Calculated properties

* CeSi in #62: MS2 (remark: in its own antiferromagnetic order) magnetic moment per atom 0.0 μ_B/atom; vs experimental value: saturation moment per atom = 0.875 μB (orthorhombic FeB-type, single crystal)
* Ba3GeS5 in Pnma: RPBE formation energy -1.6 eV atom⁻¹
* FeGe(OH)6 in P1: RPBE G_iso 38.1 GPa, E_iso 93.4 GPa, Poisson's ratio of a randomly oriented polycrystal 0.227
* alpha-Mn3O4: r²SCAN+D4 cell parameter a 5.735 Å, c 9.442 Å; vs experimental value: a = 5.763, c = 9.469 Å (tetragonal spinel, 298 K, synchrotron powder XRD)
* Sm4GaSbS9 in #41, on the r2SCAN structure: LC-ωPBE (remark: 4f levels left out) calculated direct gap Eg^dir 7.92 eV; vs experimental value: band gap = 2.23 eV (orthorhombic)
* rock-salt ThC in #225: SCAN formation energy -0.3 eV atom⁻¹; vs experimental value: formation enthalpy = -29.6 kcal/mol (single crystal, 298 K)
* MgCr2O4 in #63: rVV10 V/N 10 Å³/atom; vs experimental value: MgCr2O4 (Fd-3m): volume = 10.33 Å³/atom (diffraction)
* ZnB12O14(OH)10 in P21/c: PBE+D3 V/N 9 Å³/atom; vs experimental value: volume = 8.94 Å³/atom (296 K, diffraction)
* BaEr2ZnO5 in #62: r²SCAN+rVV10 V/N 13 Å³/atom; vs experimental value: volume = 13.72 Å³/atom (diffraction)
* magnetite (Fe3O4): BLYP (remark: the same as without the splitting, since it is a metal in BLYP) highest Γ-point phonon frequency including LO-TO splitting 577 cm⁻¹
* 2H-MoSe2: r²SCANh ε∞ 11.6; vs experimental value: electronic permittivity = 17.1 (2H, in the basal plane, infrared reflectivity)
* L12 FePd3 in #221: HSEsol m_spin(Fe) 3.81 Bohr magnetons, m_spin(Pd) 0.36 Bohr magnetons; vs experimental value: ordered moment = 2.7 μB (Cu3Au type, for Fe), ordered moment = 0.34 μB (Cu3Au type, for Pd)